Computed values

Q: What does GGA-PBEsol give for AlB2-type HfB2 (space group P6/mmm) (at 7.5 GPa)?
A: The electronic density of states near the Fermi level (within about 0.2 eV) is 0.096 states/eV per atom, the ħω_p (directional average) is 4.803 eV, the ab-plane unscreened plasma frequency is 4.895 eV, the intraband plasma frequency ωp (E ∥ c) is 4.614 eV, the orientation-averaged ρλ product is 21.37 10⁻¹⁶ Ω m² and the ρ0λ within the basal plane is 20.55 10⁻¹⁶ Ω m².

Task: estimate the GGA-PBEsol result for tetragonal HfTaCN (space group P4/mmm).
Answer: electronic density of states near the Fermi level (within about 0.2 eV) 0.313 states/eV per atom, mean carrier speed at the Fermi energy 9.088 10⁵ m/s, Hill shear modulus 201.6 GPa, modulus of elasticity (Hill average) 498.4 GPa, single-crystal elastic constant C11 586.1 GPa and single-crystal elastic constant C12 257.5 GPa

Q: What does GGA-PBE give for hexagonal close-packed Mg (at 2 GPa)?
A: The electronic density of states near the Fermi level (within about 0.2 eV) is 0.400 states/eV per atom, the mean carrier speed at the Fermi energy is 9.856 10⁵ m/s, the ħω_p (directional average) is 7.675 eV, the ab-plane unscreened plasma frequency is 7.531 eV, the intraband plasma frequency ωp (E ∥ c) is 7.954 eV and the orientation-averaged ρλ product is 9.551 10⁻¹⁶ Ω m².

Q: What does revPBE give for bcc Ta?
A: The electronic density of states near the Fermi level (within about 0.2 eV) is 1.300 states/eV per atom, the mean carrier speed at the Fermi energy is 6.110 10⁵ m/s, the ħω_p (directional average) is 9.048 eV and the orientation-averaged ρλ product is 4.145 10⁻¹⁶ Ω m².
When Ta (Im-3m) is measured, the plasma energy is 7.2 eV (295 K, Drude fit).

Task: estimate the r²SCAN result for tetragonal Zr2Ni (space group I4/mcm) (+2.4% uniaxial strain along [100]).
Answer: electronic density of states near the Fermi level (within about 0.2 eV) 0.953 states/eV per atom, strain-induced change in total energy 1.839 meV/atom and uniaxial stress σ (positive in tension) 1.278 GPa

Q: What does GGA-PBEsol give for Li2PdGa (space group F-43m)?
A: The electronic density of states near the Fermi level (within about 0.2 eV) is 0.358 states/eV per atom, the mean carrier speed at the Fermi energy is 8.657 10⁵ m/s, the Hill shear modulus is 31.61 GPa, the modulus of elasticity (Hill average) is 83.36 GPa, the single-crystal elastic constant C11 is 93.42 GPa and the single-crystal elastic constant C12 is 68.14 GPa.

Q: What does GGA-PBEsol give for B2 ScPt (space group Pm-3m)?
A: The electronic density of states near the Fermi level (within about 0.2 eV) is 0.593 states/eV per atom, the mean carrier speed at the Fermi energy is 7.587 10⁵ m/s, the Hill shear modulus is 44.70 GPa, the modulus of elasticity (Hill average) is 122.0 GPa, the single-crystal elastic constant C11 is 190.4 GPa and the single-crystal elastic constant C12 is 131.0 GPa.

Task: estimate the GGA-PBE result for tetragonal Hf2Pd (space group I4/mmm).
Answer: electronic density of states near the Fermi level (within about 0.2 eV) 0.661 states/eV per atom and mean carrier speed at the Fermi energy 4.476 10⁵ m/s

Q: What does r²SCAN give for face-centered cubic Zr?
A: The electronic density of states near the Fermi level (within about 0.2 eV) is 1.409 states/eV per atom, the mean carrier speed at the Fermi energy is 4.995 10⁵ m/s, the ħω_p (directional average) is 6.536 eV and the orientation-averaged ρλ product is 6.179 10⁻¹⁶ Ω m².

Task: estimate the r²SCAN result for trigonal RuNbN2 (space group P-3m1) (on the lattice of TaNbN2).
Answer: electronic density of states near the Fermi level (within about 0.2 eV) 0.772 states/eV per atom

Task: estimate the MS2 result for A15 V3Sn (space group Pm-3n).
Answer: electronic density of states near the Fermi level (within about 0.2 eV) 1.272 states/eV per atom

Task: estimate the GGA-PBEsol result for rock-salt TiC (at 6 GPa).
Answer: electronic density of states near the Fermi level (within about 0.2 eV) 0.147 states/eV per atom, Hill shear modulus 199.2 GPa, modulus of elasticity (Hill average) 487.0 GPa, single-crystal elastic constant C11 611.5 GPa, single-crystal elastic constant C12 132.9 GPa and single-crystal elastic constant C44 176.2 GPa
As measured, TiC (Fm-3m) at ambient pressure has a C44 of 180.9 GPa (single crystal, 298 K). As measured, TiC (NaCl structure, Fm-3m) at ambient pressure has a C11 of 500 GPa and a C12 of 113 GPa. As measured, TiC (cubic, Fm-3m) at ambient pressure has a Young's modulus of 448 GPa. As measured, TiC (face centered cubic, Fm-3m) at ambient pressure has a shear modulus of 186 GPa.

Task: estimate the GGA-PBE result for SnCu2Sb (space group P-6m2).
Answer: electronic density of states near the Fermi level (within about 0.2 eV) 0.403 states/eV per atom and mean carrier speed at the Fermi energy 8.149 10⁵ m/s

Q: What does r²SCAN give for β-NiAl (at 7.5 GPa)?
A: The electronic density of states near the Fermi level (within about 0.2 eV) is 0.386 states/eV per atom and the mean carrier speed at the Fermi energy is 7.711 10⁵ m/s.

Task: estimate the vdW-DF-cx result for L12 AuCu3 (space group Pm-3m).
Answer: electronic density of states near the Fermi level (within about 0.2 eV) 0.284 states/eV per atom

Q: What does GGA-PBEsol give for rhombohedral Hf2CO (space group R-3m)?
A: The electronic density of states near the Fermi level (within about 0.2 eV) is 0.264 states/eV per atom, the mean carrier speed at the Fermi energy is 7.214 10⁵ m/s, the Hill shear modulus is 122.8 GPa, the modulus of elasticity (Hill average) is 311.7 GPa, the single-crystal elastic constant C11 is 404.1 GPa and the single-crystal elastic constant C12 is 146.8 GPa.

Q: What does GGA-PBE give for B1 ZrN (at 4 GPa)?
A: The electronic density of states near the Fermi level (within about 0.2 eV) is 0.329 states/eV per atom and the mean carrier speed at the Fermi energy is 10.34 10⁵ m/s.

Q: What does GGA-PBEsol give for tetragonal WGeTa (space group I4mm)?
A: The electronic density of states near the Fermi level (within about 0.2 eV) is 0.728 states/eV per atom, the mean carrier speed at the Fermi energy is 4.665 10⁵ m/s, the Hill shear modulus is 81.06 GPa, the modulus of elasticity (Hill average) is 216.9 GPa, the single-crystal elastic constant C11 is 311.2 GPa and the single-crystal elastic constant C12 is 172.5 GPa.

Q: What does rev-vdW-DF2 give for TaRuRhCu (space group P4mm) (on the lattice of TaRuRhAl)?
A: The electronic density of states near the Fermi level (within about 0.2 eV) is 0.512 states/eV per atom and the mean carrier speed at the Fermi energy is 3.891 10⁵ m/s.

Q: What does GGA-PBEsol give for K (space group Im-3m)?
A: The electronic density of states near the Fermi level (within about 0.2 eV) is 0.751 states/eV per atom, the mean carrier speed at the Fermi energy is 8.127 10⁵ m/s, the ħω_p (directional average) is 4.221 eV and the orientation-averaged ρλ product is 21.86 10⁻¹⁶ Ω m².
In the lab, it shows a plasma energy of 3.9 eV.

Q: What does GGA-PBEsol give for PtCoO2 (space group R-3m) (+4.5% biaxial strain in the (0001) plane, other dimensions held)?
A: The electronic density of states near the Fermi level (within about 0.2 eV) is 0.169 states/eV per atom, the ħω_p (directional average) is 4.253 eV, the ab-plane unscreened plasma frequency is 5.208 eV, the ρ0λ within the basal plane is 15.50 10⁻¹⁶ Ω m², the strain-induced change in total energy is 61.59 meV/atom and the avg. in-plane stress (+ = tension) is 19.44 GPa.

Q: What does r²SCAN give for hexagonal RuAu (space group P-6m2)?
A: The electronic density of states near the Fermi level (within about 0.2 eV) is 1.485 states/eV per atom, the mean carrier speed at the Fermi energy is 3.328 10⁵ m/s, the Hill shear modulus is 56.77 GPa, the modulus of elasticity (Hill average) is 157.3 GPa, the single-crystal elastic constant C11 is 327.2 GPa and the single-crystal elastic constant C12 is 217.0 GPa.

Q: What does GGA-PBEsol give for rock-salt LuS (space group Fm-3m) (+1.5% biaxial strain in the (001) plane, other dimensions held)?
A: The electronic density of states near the Fermi level (within about 0.2 eV) is 0.419 states/eV per atom, the mean carrier speed at the Fermi energy is 9.210 10⁵ m/s, the ħω_p (directional average) is 7.221 eV, the ab-plane unscreened plasma frequency is 7.178 eV, the intraband plasma frequency ωp (E ∥ c) is 7.307 eV and the orientation-averaged ρλ product is 9.422 10⁻¹⁶ Ω m².

Q: What does GGA-PBEsol give for body-centered cubic Na?
A: The electronic density of states near the Fermi level (within about 0.2 eV) is 0.458 states/eV per atom, the mean carrier speed at the Fermi energy is 10.70 10⁵ m/s, the ħω_p (directional average) is 6.035 eV and the orientation-averaged ρλ product is 13.95 10⁻¹⁶ Ω m².
Experiment gives it a plasma energy of 5.7 eV (by fitting optical data).